First-principles data

Formula  Space group  System  Theory  Volume [Å³/atom]  measured
tetragonal Ir2NiSn  P4/mmm  -  HSE06  14.5  -
hexagonal ZnTe  P63mc  +1% biaxial strain in the (0001) plane  r2SCAN  29.0  unstrained ZnTe (F-43m): volume = 28.22 Å³/atom (diffraction)
AgInSeTe  R3m  -2.4% biaxial strain in the (0001) plane  MACE-MPA-0 (machine-learned potential)  31.6  -
monoclinic ordered Hg0.2Zn0.8Se0.2Te0.8  Cm  at 6 GPa  MACE-MPA-0 (machine-learned potential)  26.8  -
tetragonal ordered SrHf0.5Ti0.5O3  P4/mmm  at 10 GPa  WC  12.3  -
orthorhombic ordered Ga0.25Al0.75N  Imm2  -  SevenNet-l3i5 (machine-learned potential)  10.3  -
Tl2TeS4  C2/m  -  r²SCAN+D3(BJ)  26.6  -
orthorhombic CdSnO2  Pmm2  at 16 GPa  PET-OMat-S+D3(BJ) (machine-learned potential)  13.1  -
trigonal ZrW2Se8  P-3m1  -  GFN1-xTB (tight binding)  27.4  -
tetragonal La2Pt3ZnSn4  P-4m2  +1.5% biaxial strain in the (001) plane  r2SCAN  23.0  -
orthorhombic Y4Sb3S  Pmm2  +0.5% biaxial strain in the (100) plane  r2SCAN  28.8  -
triclinic C14H18Br2I2N2  P-1  -  r²SCAN+D4  12.2  volume = 12.17 Å³/atom (120 K, diffraction)
PdSi  F-43m  -  PET-OMat-S (machine-learned potential)  20.2  PdSi (Pnma): volume = 14.51 Å³/atom (diffraction)
rhombohedral ordered Mg0.5Hg0.25Zn0.25S  R3m  R3m order with 20% unlike pairs  r2SCAN  22.6  -
CsCl-type CoAl  -  -  vdW-DF-cx  11.3  -
monoclinic BiAs3Te6  P21/m  -  r2SCAN  33.8  -
Pd2CuSn4  C2/m  -  optPBE-vdW  21.9  -
alpha-Ta2C  P-3m1  -3% biaxial strain in the (10-10) plane  MACE-MPA-0 (machine-learned potential)  13.3  unstrained Ta2C (P-3m1): volume = 13.77 Å³/atom (293 K, diffraction)
Ta4V3CrFe4  P2/m  -  HSE06  13.4  -
orthorhombic Ni2CuAl5  Imm2  -  BEEF-vdW  13.6  -
orthorhombic ZnSiP2  Aem2  -  PET-OMat-S (machine-learned potential)  19.4  -
LaNd2SnO  P4/mmm  +2% biaxial strain in the (001) plane  PBEsol  24.2  -
orthorhombic MgLaScO4  Aem2  -  PBEsol  12.5  -
tetragonal ErMoO4  I41/amd  -  MACE-MPA-0 (machine-learned potential)  14.6  -